Computed values

In the lab, CoPd (Fm-3m) shows a saturation moment per atom of 1.16 μB (extrapolated to 0 K and infinite field, magnetic induction).
Task: estimate the PBEsol result for L10 CoPd.
Answer: net magnetization 1.10 Bohr magnetons per atom

Q: What does DD-r²SCANH give for Cs₂LiGaF₆ in Fm3̄m?
A: The calculated minimum vertical band gap is 11.38 eV.

Task: estimate the HSEsol result for Ti₂Ag₃ in I4/mmm (pressure: 5 GPa).
Answer: density of states N(E) averaged over approximately EF ± 0.2 eV 0.421 states/eV per atom, spin polarisation in the vicinity of the Fermi level -3.90 % and maximum spin magnetic moment on a single atom 0.908 μB

Q: What does r2SCAN give for LaIr2Sn2 in I4/mmm?
A: The calculated density is 11.44 g/cm^3, the average nearest-neighbour interatomic distance is 2.776 Å, the unit-cell parameter a is 4.412 Å, the c is 11.35 Å and the average nearest-neighbor distance at the 5-coordinate Sn site is 2.665 Å.

Task: estimate the r2SCAN result for TiMnFePt in F4̄3m (remark: doubtful).
Answer: incompressibility 157 GPa

Q: What does LDA give for K₂SnHfSe₄ in Imma (remark: doubtful: it includes the strain energy of another functional's geometry)?
A: The energy relative to the P2/m ordering with 46% unlike pairs is 11.24 meV per atom.

Q: What does HSE06 give for Si2H2Cl4 in P21/c (at 4 GPa)?
A: The calculated bandgap energy is 5.47 eV.

Q: What does r2SCAN give for Sr₂ZrPt₃Sb₄ in P4̄m2 (+1.2% biaxial strain parallel to (001))?
A: The average volume per atom is 24.6 Å^3/atom.

Q: What does PBEsol give for Bi₄Sb₃Se in Pm?
A: The density of states N(E) averaged over approximately EF ± 0.2 eV is 0.499 states/eV per atom, the VRH shear modulus G is 13.86 GPa, the Young's modulus (Voigt–Reuss–Hill average) is 37.48 GPa, the νH is 0.352, the aggregate compressional wave velocity VP is 2.638 km s⁻¹ and the transverse wave speed cT in a polycrystalline solid is 1.261 km s⁻¹.

Q: What does HSE06 give for Sr₂CuNi₃P₄ in P4̄m2?
A: The calculated bandgap energy is 0.00 eV.

As measured, C22H16N2 (P21/c) at ambient pressure has a volume of 10.29 Å³/atom (120 K, diffraction).
Task: estimate the HSE06+D3 result for C₂₂H₁₆N₂ in P2₁/c (pressure: 2 GPa).
Answer: average volume per atom 8.9 Å^3/atom

Task: estimate the MACE-MPA-0 (machine-learned potential) result for K₂InBiBr₆ in R3.
Answer: elastic stiffness c44 6.44 GPa, νH 0.355, aggregate compressional wave velocity VP 2.490 km s⁻¹, transverse wave speed cT in a polycrystalline solid 1.180 km s⁻¹ and Debye temperature from elastic constants 114.6 K

Task: estimate the HSE06 result for Fe3Pt12Al in P4/mmm (+0.75% biaxial strain in the (001) plane) (remark: doubtful).
Answer: average volume per atom 14.8 Å^3/atom

When ZrSi2 (orthorhombic, Cmcm) is measured, the formation enthalpy is -159.4 kJ/mol (298 K).
Q: What does PBEsol give for ZrSi₂ in P6₂22?
A: The E_f is -0.64 eV atom⁻¹.

Task: estimate the PBEsol result for Ni₁₂MgSi₃ in P4/mmm (remark: without LO-TO splitting).
Answer: ω_max(Γ) 371 cm^-1

Task: estimate the TPSS result for Ti₈SiGeC₄S₂ in Imm2 (pressure: 16 GPa).
Answer: density of states N(E) averaged over approximately EF ± 0.4 eV 0.320 states/eV per atom

Q: What does r2SCAN give for In₆AlP₅Sb₂ in R3m (+2.4% biaxial strain parallel to (0001))?
A: The calculated bandgap energy is 0.00 eV.

Task: estimate the OFR2 result for Zn₃Pt₂Ga₄ in C2/m.
Answer: density of states N(E) averaged over approximately EF ± 0.2 eV 0.301 states/eV per atom

Task: estimate the OFR2 result for Hf₂S₂SeTe in Cm (pressure: 4 GPa).
Answer: density of states N(E) averaged over approximately EF ± 0.2 eV 0.074 states/eV per atom

Task: estimate the PBEsol+DMFT result for CaCu2O3 in Pmmn (+3% uniaxial strain along [100]).
Answer: largest screened d-shell local moment in the paramagnetic phase 0.827 μB and maximum short-time (τ = 0) d-shell moment 0.932 μB

Q: What does LDA give for Ni₂Ir₄GaAl in P4/mmm (remark: doubtful)?
A: The incompressibility is 288 GPa.

Task: estimate the MACE-MPA-0 (machine-learned potential) result for BaBi₂Sc₂O₇ in R32.
Answer: softest optical mode frequency at q = 0 (negative if unstable) -57.38 cm^-1

Q: What does TM give for AgIrS2 in P-3m1?
A: The electron effective mass is 0.26 m_0.

Task: estimate the HSE06 result for CoVO₄ in P2/c.
Answer: calculated minimum vertical band gap 1.755 eV